Calculated properties

HISS predicts that NaYSSe in R3m has a lowest optical-branch frequency at the BZ center (negative for an imaginary mode) of 121.9 cm-1.
DD-r2SCANH predicts that rhombohedral MoLi₃O₃F₃ in R3 (at 6 GPa) has a theoretical smallest valence-to-conduction band gap at the same k-point of 7.618 eV.
MS0 gives orthorhombic ScIr₂RhB₂ (scandium iridium rhodium boride) in Cmmm (remark: doubtful: it includes the strain energy of another functional's geometry) a formation energy per atom of -0.63 eV/atom.
rigid-ion Morse (force field) gives ZrGeO4 in I41/amd (+1% biaxial strain in the (001) plane) a mean atomic volume of 12.0 A^3/atom. Measurements on unstrained ZrGeO4 (I41/a) find a volume of 10.41 Å³/atom (diffraction).
MACE-MPA-0+D3(BJ) (machine-learned potential) gives Cd2Mg5Se7 in R3m a G_H of 15.52 GPa, a Young's modulus (Voigt–Reuss–Hill average) of 42.12 GPa, an elastic constant C11 of 76.47 GPa, an elastic constant C12 of 39.29 GPa, an elastic constant C13 of 32.77 GPa and an elastic constant C33 of 79.19 GPa.
r²SCAN gives alpha-cristobalite SiO2 in P41212 an elastic constant C44 of 75.96 GPa, a Voigt-Reuss-Hill Poisson ratio ν_VRH of -0.245, a longitudinal wave speed c_L in a polycrystal of 5.526 km/s, a shear sound speed (polycrystalline) of 4.274 km/s and a Debye temperature from elastic wave velocities of 558.8 K. Experiment gives SiO2 (P41212) a C44 of 67.2 GPa (Brillouin scattering), a Poisson's ratio of -0.16 (α-cristobalite, average over directions) and a Debye temperature of 475 K (α-cristobalite, calorimetric, low-temperature limit, approximate). Experiment gives SiO2 (amorphous) a longitudinal speed of sound of 5968 m/s (293 K). Experiment gives SiO2 (amorphous, fused quartz) a transverse speed of sound of 3758 m/s (298 K).
HSE predicts that SnZnSeTe in Pm has a mean atomic volume of 31.0 A^3/atom.
MACE-MPA-0 (machine-learned potential) gives tetragonal CaNiSn₂Ge (calcium nickel tin germanide) in I4mm an elastic constant C44 of 16.10 GPa, a Voigt-Reuss-Hill Poisson ratio ν_VRH of 0.358, a longitudinal wave speed c_L in a polycrystal of 3.730 km/s, a shear sound speed (polycrystalline) of 1.754 km/s and a Debye temperature from elastic wave velocities of 208.1 K.